r2SCAN meta-GGA gives CaZnSi [P63/mmc] (-2.25% biaxial strain in the (0001) plane) a V/N of 20.6 Å3/atom.
DFT-LDA predicts that gamma TiAl has a V/N of 15.2 Å3/atom.
GGA-PBEsol gives trigonal Mg3Hg3Se4Te2 [No. 156] (under 3 GPa pressure) a V/N of 27.9 Å3/atom.
PET-OMat-S (machine-learned potential) gives Fe2Ru9Cu [P4/mmm] a V/N of 13.2 Å3/atom.
GGA-PBEsol predicts that CdSn4Se5 [I4/m] (at 1.5 GPa) has a V/N of 24.9 Å3/atom.
rev-vdW-DF2 predicts that Pb5Se2I6 [C2/m] has a V/N of 37.2 Å3/atom.
r2SCAN meta-GGA gives tetragonal VCr5Sn2 [No. 115] a V/N of 13.7 Å3/atom.
r2SCAN+rVV10 predicts that rhombohedral ScGeSbSe4 [No. 160] (-0.8% equibiaxial strain in (0001)) has a V/N of 24.9 Å3/atom.
DFT-LDA gives C4H6Se [C2/c] a V/N of 9.6 Å3/atom.
PET-OMat-S (machine-learned potential) gives orthorhombic Yb4SiSe3 [No. 65] a V/N of 23.0 Å3/atom.
In experiments on Ta (P-421m), the volume is 18.44 Å³/atom (295 K, diffraction). EAM (force field) gives Ta [R-3m] a V/N of 17.7 Å3/atom.
r2SCAN meta-GGA predicts that tetragonal Cs2InCl5 [No. 123] (uniaxial strain ∥ [100]: -1%) has a V/N of 35.8 Å3/atom.